Simulation summary

PBEsol gives YLuNb$_2$O$_8$ in C2 a calculated VBM–CBM gap of 3.56 eV. r2SCANh predicts that CaCuTeF in P4/nmm (-0.75% biaxial strain in the (001) plane) has a calculated VBM–CBM gap of 2.78 eV. HSE06 predicts that LiSr$_2$NSe in P4/mmm has a calculated VBM–CBM gap of 1.12 eV. HSE06 predicts that half-Heusler ZrRhSb (+1% biaxial strain in the (110) plane) has a calculated VBM–CBM gap of 1.44 eV. r2SCAN gives ScPt in Cmcm a calculated VBM–CBM gap of 0.00 eV. Measurements on ScPt (CsCl type, Pm-3m) find a band gap of 0 eV (a metal, no gap). LDA gives scheelite-type CaMoO4 in I41/a (+3% biaxial strain in the (110) plane) a calculated VBM–CBM gap of 3.31 eV. When unstrained CaMoO4 (I41/a) is measured, the band gap is 3.87 eV (powder, optical band gap). PBEsol+DMFT predicts that NaLaRuH$_6$ in F-43m (+6.75% shear strain between [001] and [110]) has a calculated VBM–CBM gap of 2.42 eV. optB86b-vdW predicts that yttrium sesquiselenide in C2/c has a calculated VBM–CBM gap of 1.32 eV. LDA predicts that InBi2O4Br in P4/mmm has a calculated VBM–CBM gap of 1.41 eV. HSE12s predicts that Sn$_3$Ge$_2$C in I-4m2 (-1% uniaxial strain along [001]) has a calculated VBM–CBM gap of 0.00 eV. rev-vdW-DF2 gives InS in Fm-3m a calculated VBM–CBM gap of 0.00 eV. Measurements on InS (orthorhombic, Pnnm) find a band gap of 1.9 eV. HSE06 gives BaZn in P4/mmm a calculated VBM–CBM gap of 0.00 eV.